PET-OMAD-S+D3(BJ) (machine-learned potential) gives tetragonal SrHfO$_3$ (I4/mcm, no. 140) (ε$_{biax}$ = +3% in the (001) plane) a mean atomic volume of 13.8 A^3/atom.
HSE12 predicts that trigonal BaSi2 (P-3m1) has a mean atomic volume of 25.4 A^3/atom. In experiments on it, the volume is 25.20 Å³/atom (diffraction).
PBEsol+D3(BJ) gives rhombohedral NaSbSe$_2$ (R-3m, no. 166) (ε$_{biax}$ = -1.5% in the (11-20) plane) a mean atomic volume of 24.1 A^3/atom.
PBEsol predicts that monoclinic BeP (C2/m, no. 12) has a mean atomic volume of 14.6 A^3/atom.
TPSSh predicts that rhombohedral Li$_2$HfWO$_6$ (R-3, no. 148) has a mean atomic volume of 10.8 A^3/atom.
HSE12 predicts that rhombohedral GaB$_3$As$_4$ (R3m, no. 160) (under an applied pressure of 10 GPa) has a mean atomic volume of 14.5 A^3/atom.
PBEsol predicts that tetragonal Mo$_2$Ge (I4/mcm, no. 140) has a mean atomic volume of 15.0 A^3/atom.
r2SCAN gives monoclinic Au$_5$Ag (P2/m, no. 10) a mean atomic volume of 17.5 A^3/atom.